Simulation summary

monoclinic Na$_{2}$CaSnO$_{4}$ (No. 12) (biaxial ε$_{∥}$ = -1.6%, (010) plane) was studied in HSE06@PBE, where its calculated minimum direct band gap equals 3.918 eV.
Pb2TiZrO6 (P4/mcc) was studied in PBE+U, where its calculated minimum direct band gap equals 2.192 eV.
Al2BiSe4 (P4/nnc) (on the lattice of Ga2BiSe4) was studied in HSEsol, where its calculated minimum direct band gap equals 3.014 eV.
cubic Ba$_{2}$ZrTiO$_{6}$ (No. 225) (P = 5 GPa) was studied in LDA, where its calculated minimum direct band gap equals 2.457 eV.
6H-SiC (initial space group P63mc) was studied in GGA-PBE, where its calculated minimum direct band gap equals 3.121 eV. In experiments on SiC (cubic, F-43m), the smallest direct gap is 6.0 eV (300 K).
Within HSE03, trigonal MgHgZnO$_{3}$ (No. 156) is found to have a calculated minimum direct band gap of 0.797 eV.
Within HSE06@PBE, a sheet of SnS2 (+3% biaxial strain in its plane) is found to have a calculated minimum direct band gap of 2.561 eV.
Within PBE+D3(BJ), monoclinic GaAlS$_{3}$ (No. 8) is found to have a calculated minimum direct band gap of 1.401 eV.
rhombohedral LaAlH$_{6}$ (No. 166) (biaxial ε$_{∥}$ = -0.5%, (0001) plane) was studied in rSCAN, where its calculated minimum direct band gap equals 3.490 eV.
trigonal Zn$_{2}$SSe (No. 156) (+1.5% strain along the [11$\bar{2}$0] axis, no transverse cell relaxation) was studied in PBE+D3(BJ), where its calculated minimum direct band gap equals 1.315 eV.
rock-salt CsI (+3% biaxial strain in (111), no Poisson relaxation) was studied in GW (G0W0 from PBE), where its calculated minimum direct band gap equals 5.877 eV. When unstrained CsI (Pm-3m) is measured, the band gap is 6.37 eV.
trigonal InGaPSb (No. 156) (biaxial ε$_{∥}$ = +2.4%, (0001) plane) was studied in r2SCANh, where its calculated minimum direct band gap equals 0.564 eV.
Within MS2, rhombohedral GeS (No. 160) (biaxial ε$_{∥}$ = -1%, (0001) plane) is found to have a calculated minimum direct band gap of 0.449 eV. Measurements on unstrained GeS (Pnma) find a smallest direct gap of 1.6 eV (single crystal, room-temperature absorption).
Within GGA-PBEsol, orthorhombic MgZn$_{3}$Se$_{4}$ (No. 25) is found to have a calculated minimum direct band gap of 1.313 eV.
Within WC, RbKCa2F6 (Fm-3m) (+1% uniaxial strain along [001]) is found to have a calculated minimum direct band gap of 6.475 eV.
tetragonal SrZrO3 (I4/mcm) (-0.8% uniaxial strain along [001]) was studied in HSE06@PBE, where its calculated minimum direct band gap equals 5.570 eV.
orthorhombic Li$_{3}$PS$_{2}$Se$_{2}$ (No. 42) (-4.5% strain along the [001] axis, no transverse cell relaxation) was studied in HSE06@PBE, where its calculated minimum direct band gap equals 2.594 eV.
tetragonal Mg$_{2}$SnSiN$_{4}$ (No. 82) (biaxial ε$_{∥}$ = -1%, (001) plane) was studied in GGA-PBEsol, where its calculated minimum direct band gap equals 2.422 eV.
hexagonal MgSc$_{2}$C$_{2}$ (No. 187) (biaxial ε$_{∥}$ = -1%, (0001) plane) was studied in HSE, where its calculated minimum direct band gap equals 0.645 eV.
orthorhombic In$_{2}$AlN$_{3}$ (No. 36) (biaxial ε$_{∥}$ = +3%, (001) plane) was studied in PBE+D3(BJ), where its calculated minimum direct band gap equals 0.463 eV.
cubic perovskite PbTiO$_{3}$ was studied in HSE, where its calculated minimum direct band gap equals 2.750 eV.
tetragonal Cs$_{3}$Rb$_{2}$Br$_{2}$I$_{3}$ (No. 139) ([001] axis strained uniaxially by +0.8%) was studied in GGA-PBEsol, where its calculated minimum direct band gap equals 3.650 eV.
MgZn3S2Se2 (P3m1) (at 2 GPa) was studied in HSE06@PBE, where its calculated minimum direct band gap equals 2.986 eV.
CdZnO2 (R-3m) was studied in RPBE (remark: doubtful: the gap is so narrow that the bands may be crossed or inverted), where its calculated minimum direct band gap equals 0.128 eV.
Within revPBE, trigonal Mg$_{3}$CdZn$_{2}$Se$_{6}$ (No. 156) is found to have a calculated minimum direct band gap of 1.340 eV.
Within optB88-vdW, rhombohedral InAlO$_{3}$ (No. 155) (+2.25% strain along the [0001] axis, no transverse cell relaxation) is found to have a calculated minimum direct band gap of 2.372 eV.
cubic Au$_{2}$S (No. 224) was studied in HSE, where its calculated minimum direct band gap equals 2.933 eV.
tetragonal GeO$_{2}$ (biaxial ε$_{∥}$ = +2%, (100) plane) was studied in GW (G0W0 from PBE), where its calculated minimum direct band gap equals 2.566 eV. Experiment gives unstrained GeO2 (rutile, P42/mnm) a band gap of 4.68 eV (10 K, optical absorption).
A 2D form of Bi$_{5}$SbTe$_{9}$ (biaxial strain ε$_{∥}$ = +0.5%) was studied in GGA-PBEsol, where its calculated minimum direct band gap equals 1.128 eV.
Within SCAN, cubic CaCdCo$_{4}$O$_{8}$ (No. 216) (P = 10 GPa) is found to have a calculated minimum direct band gap of 1.984 eV.
orthorhombic Sn$_{2}$GeSiO$_{8}$ (No. 35) (biaxial ε$_{∥}$ = +3%, (010) plane) was studied in HSE03, where its calculated minimum direct band gap equals 2.060 eV.
Mg3Zn3TeS2Se3 (P31m) was studied in HSE06@PBE, where its calculated minimum direct band gap equals 2.550 eV.